Calculated properties

A Hg_Ga center in Ca4Ag2InGa (space group No. 166) (1-in-4 replacement) was studied in HSE06, where its electronic density of states near the Fermi level (within about 0.4 eV) equals 0.516 states/eV per atom.
Within PBEsol, a V_Zn^{0} center in TiNi9Zn2 (space group No. 123) (48-atom host supercell) is found to have an electronic density of states near the Fermi level (within about 0.4 eV) of 1.131 states/eV per atom, a spin polarization P close to the Fermi level of -31.31 % and a highest spin magnetic moment among all atomic sites of 0.524 Bohr magnetons.
Zn4Te3Se (space group No. 166) was studied in HSE06+D3, where its hole effective mass (harmonic mean over directions) equals 0.351 m_0 and its excess enthalpy over a mechanical mixture of R-3m ZnTe and R-3m ZnSe equals 7.295 meV per atom.
Within vdW-DF3-opt1, Cd4S3Te(010) (space group No. 8) (6.4 Å thick) (remark: doubtful: it includes the strain energy of another functional's geometry) is found to have a γ_surf of 0.41 J/m2.
Ni5Ge(110) (space group No. 67) (6.0 Å thick) was studied in PBEsol, where its WF equals 5.10 eV.
Within PBEsol, a Sb_Mg center in Mg2C3 (magnesium sesquicarbide) (space group No. 12) (1-in-24 replacement) is found to have a substitution energy E_sub of 4.13 eV.
A Ba_K center (18-fold site) in K2PdO2 (space group No. 36) (1-in-12 replacement) was studied in PBEsol+DMFT, where its max. long-lived d moment (PM state) equals 0.394 Bohr magnetons and its largest instantaneous d-shell moment m_inst equals 0.907 Bohr magnetons.
wurtz-stannite Ag2ZnSiS4 was studied in r2SCAN, where its a-axis lattice constant equals 7.321 Å, its unit-cell parameter b equals 7.046 Å and its lattice parameter c equals 6.444 Å.
Within GW (G0W0 from r2SCAN), a F_i^{0} center in BiSF (space group No. 62) (24-atom host supercell) is found to have a computed E_gap (HOMO-LUMO) of 1.320 eV.
I substituting for Te in Ti2Te3 (space group R-3) (1 in 18) was studied in r2SCAN, where its electronic density of states near the Fermi level (within about 0.4 eV) equals 0.765 states/eV per atom.
Within PBEsol, a neutral Te vacancy in HfTeSe4 (space group C2/m) (36-atom cell, from the pure elements) (remark: doubtful: it includes the strain energy of another functional's geometry) is found to have a defect formation enthalpy ΔHf of 1.44 eV.
A neutral Te-on-Se antisite (site 3 of 4) in Zr3SSe4Te (space group P3m1) (36-atom cell, from the pure elements) was studied in rVV10, where its defect formation enthalpy ΔHf equals 0.78 eV.
Within r2SCAN, Ca4Ag4BiSb3 (space group No. 6) is found to have an average volume per atom of 25.4 Å³/atom.
A sheet of Bi2Sb4S4Te5 (space group Cm) (2 layers) was studied in PBEsol+D3, where its computed E_gap equals 0.34 eV.
Within rev-vdW-DF2, a neutral Pt-on-Ag antisite in Pt2AgS3 (space group P-3m1) (36-atom cell, from the pure elements) (remark: doubtful: it includes the strain energy of another functional's geometry) is found to have a defect formation enthalpy ΔHf of 1.18 eV.
A Cd_Tl center in Tl2Pt2O7 (space group No. 227) (1-in-8 replacement) was studied in HSE06, where its computed width of the largest electronic gap close to EF equals 1.792 eV and its computed E_gap (HOMO-LUMO) equals 0.000 eV.
A Cr_Ti center (6-fold site) in Ti4Cu2O (space group No. 227) (1-in-16 replacement) was studied in r2SCAN+rVV10, where its electronic density of states near the Fermi level (within about 0.4 eV) equals 0.737 states/eV per atom, its spin polarization P close to the Fermi level equals -12.23 %, its net μ_spin per cell equals 9.485 Bohr magnetons and its highest spin magnetic moment among all atomic sites equals 2.792 Bohr magnetons.
As measured, undoped LaVO4 (monoclinic monazite, P21/c) has a band gap of 3.5 eV (powder). Within r2SCAN+D3(BJ), a K_V center in tetragonal lanthanum vanadate (1-in-6 replacement) is found to have a computed width of the largest electronic gap close to EF of 1.772 eV and a computed E_gap (HOMO-LUMO) of 1.057 eV.
Within r2SCAN, a V_Se^{0} center in a sheet of Nb2CSSe (35-atom host supercell) is found to have an electronic density of states near the Fermi level (within about 0.4 eV) of 0.291 states/eV per atom.
A thin film exposing the (001) face of In2HfO5 (thickness ≈ 11 Å, indices referred to the ordered cell, Ga substituted for the outermost In) was studied in r2SCAN, where its ionization potential equals 7.12 eV.
A freestanding sheet of ZrSn3S7Se (space group No. 6) (1 monolayer) was studied in HLE17, where its electron affinity χ equals 7.05 eV.
A V_Sb^{0} center (site 4 of 6) in InAl5Sb6 (space group No. 6) (24-atom host supercell) was studied in PBEsol, where its mean outward NN displacement Δr around the defect equals -0.250 Å and its largest displacement magnitude among host-lattice atoms equals 1.152 Å.
Within HSE06, a neutral In vacancy (site 3 of 3) in In3AlN3As (space group Pm) (32-atom cell) is found to have an electronic density of states near the Fermi level (within about 0.4 eV) of 0.132 states/eV per atom.
Within HSE06+D3(BJ), an In_Ga^{0} center (site 1 of 3) in In3Ga3Se5Te (space group No. 156) (48-atom host supercell) is found to have a computed width of the largest electronic gap close to EF of 1.082 eV and a computed E_gap (HOMO-LUMO) of 1.082 eV.